First-principles data

Y3Ni intermetallic [Pnma] by DFT (r2SCAN) => mean atomic volume 27 A^3/atom
alpha-SrGe(PO4)2 by DFT (r2SCAN) => mean atomic volume 12 A^3/atom; vs lab value: volume 12.17 Å³/atom (293 K, diffraction)
K2In4O7 [P-31m] by DFT (r2SCAN) => mean atomic volume 15 A^3/atom
Sc3As2Se [Immm] by DFT-PBEsol => mean atomic volume 20 A^3/atom
iron cobalt boride (FeCo3B4) [Pm] by DFT (r2SCAN) => mean atomic volume 8 A^3/atom
VCu2 intermetallic [P4/nmm] by DFT (r2SCAN) => mean atomic volume 12 A^3/atom
aluminate sodalite Ca4Al6O12Te by DFT (r2SCAN) => mean atomic volume 17 A^3/atom
scandium aluminum oxide (Sc3Al5O12) [Ia-3d] by hybrid DFT (HSE06) => mean atomic volume 10 A^3/atom